First-principles data

When chalcopyrite-type CuPN2 (+2.4% biaxial strain in the (001) plane) is calculated with HSE06, the calculated band gap E_g is 3.4 eV.

When Pt4S3Se3Te2 (Cm) (+3.6% shear strain between [100] and [010]) is calculated with r2SCAN+D3(BJ), the average nearest-neighbour interatomic distance is 2.488 Å, the minimum first-shell coordination distance d_min of Te is 2.638 Å and the longest Te bond length in the first coordination shell is 2.666 Å.

We ran optPBE-vdW on cyclohexasulfur (sulphur) (-2.25% biaxial strain in the (11-20) plane) and found that its threshold energy for strong absorption (10 per micrometer) is 2.751 eV, its reflectivity at 589 nm is 24.33 %, its real part of the complex refractive index at 589 nm is 2.946, its extinction coefficient κ (λ = 589 nm) is 0.029, its real part of the complex refractive index at 193 nm is 1.784 and its extinction coefficient κ (λ = 193 nm) is 0.495. Experimentally, unstrained S (α, orthorhombic, Fddd) has a refractive index of 2.0377 (at 589 nm, orthorhombic).

When trigonal CoAu3Sn4 (No. 164) is calculated with PBEsol, the softest optical mode frequency at q = 0 (negative if unstable) is 48.29 1/cm.

When trigonal CaSn2S3 (No. 164) is calculated with PBEsol, the extinction coefficient κ (λ = 193 nm) is 1.946.

We ran MACE-MPA-0 (machine-learned potential) on rhombohedral CrTi2HfN4 (No. 160) (at 2 GPa) and found that its average volume per atom is 10 A^3/atom.

We ran PET-OMat-S (machine-learned potential) on rhombohedral In2Al5P3As4 (No. 160) and found that its bulk elastic modulus is 66 GPa.

When rhombohedral CaS2C2O6F6 (No. 148) (+2.4% biaxial strain in the (0001) plane) is calculated with rev-vdW-DF2 (remark: doubtful), the reciprocal of the direction-averaged inverse hole effective mass is 6.103 m₀.

We ran LDA on WTe3 (Cmcm) (+5.4% shear strain between [001] and [100]) and found that its density of states within about 0.2 eV of the Fermi energy is 0.407 states/eV per atom, its strain energy per atom is 13.62 meV atom⁻¹ and its σ_shear is 3.291 GPa.

We ran r2SCAN on Tl3TeO3F3 (R3) and found that its average electron effective mass is 0.77 m₀.

We ran GW (G0W0@HSE06) on monoclinic aluminium niobate (-0.75% uniaxial strain along [010]) and found that its calculated band gap E_g is 6.2 eV.

We ran v2-sregTM on As8Te3 (R-3m) (at 2 GPa) (remark: doubtful: the k-mesh, or the interpolation on it, may be too coarse) and found that its density of states within about 0.4 eV of the Fermi energy is 0.217 states/eV per atom.

We ran PBEsol on tetragonal Fe4CoNi15 (No. 123) (-1% uniaxial strain along [110]) and found that its cell length a is 3.462 Å, its lattice constant c is 17.57 Å, its volumetric mass density is 9.169 g/cm^3, its average nearest-neighbour interatomic distance is 2.436 Å, its minimum first-shell coordination distance d_min of Ni is 2.436 Å and its longest Ni bond length in the first coordination shell is 2.470 Å.

When C40 CrSi2 (P6222) (-1.5% biaxial strain in the (0001) plane) is calculated with WC, the average volume per atom is 11 A^3/atom. In the lab, unstrained CrSi2 (P6422) shows a volume of 12.02 Å³/atom (diffraction).

We ran HISS on monoclinic C18H12 (No. 15) (at 2 GPa) and found that its calculated band gap E_g is 3.2 eV. As measured, C18H12 (C2/c) at ambient pressure has an optical gap of 3.3 eV (20 K, transmission EELS).

When hexagonal YRu (No. 194) is calculated with PET-OMat-S (machine-learned potential), the bulk elastic modulus is 94 GPa.

We ran PET-OMat-S (machine-learned potential) on Nb4W5Mo (P4/mmm) (-1.6% uniaxial strain along [100]) and found that its average volume per atom is 17 A^3/atom.

When NbCoSi (R-3m) is calculated with r2SCAN, the bulk elastic modulus is 186 GPa.

When SrGaSiH (P3m1) (+2.4% biaxial strain in the (10-10) plane) is calculated with PBEsol (remark: without LO-TO splitting), the ω_max(Γ) is 1094 1/cm.

When rhombohedral COTe (No. 160) (+2% uniaxial strain along [11-20]) is calculated with optB88-vdW, the average volume per atom is 27 A^3/atom.

When L12 Fe3Ga (+0.75% uniaxial strain along [111]) is calculated with r2SCAN, the total magnetic moment per atom is 1.8 μB/atom.

When trigonal VMoSiC3 (No. 156) is calculated with PBEsol+SOC, the total magnetic moment per atom is 0.0 μB/atom.

We ran PBEsol on Cr8Os (I4/mmm) and found that its average volume per atom is 12 A^3/atom.

When orthorhombic NiAgCu6 (No. 25) (+1% biaxial strain in the (010) plane) is calculated with HSE06, the average volume per atom is 13 A^3/atom.

When GeTiO3 (P4mm) is calculated with HSE06, the calculated minimum vertical band gap is 4.083 eV and the reciprocal of the direction-averaged inverse hole effective mass is 0.664 m₀.

When tetragonal HfPd8 (No. 139) is calculated with r2SCAN, the E_f is -0.5 eV/atom.

When trigonal thallous selenide (No. 164) is calculated with optPBE-vdW, the G_Hill is 7.75 GPa, the E_VRH is 19.98 GPa, the C11 is 32.91 GPa, the C12 is 11.21 GPa, the C13 is 12.73 GPa and the C33 is 14.87 GPa.

When Zr2Pd2InP (I-42d) is calculated with PBEsol, the E_f is -0.7 eV/atom.

We ran HSE06+D3(BJ) on monoclinic AgAuS2 (No. 12) (+2.25% biaxial strain in the (010) plane) (remark: doubtful) and found that its calculated band gap E_g is 0.5 eV.

When hexagonal Ag3C (No. 182) is calculated with PET-OMat-S (machine-learned potential), the E_f is 0.9 eV/atom.

When tetragonal V4MoGe3 (No. 140) is calculated with r2SCAN, the E_f is -0.3 eV/atom.

We ran LDA (VWN) on tetragonal FeRhPdMn (No. 119) (at 3 GPa) and found that its total magnetic moment per atom is 0.0 μB/atom.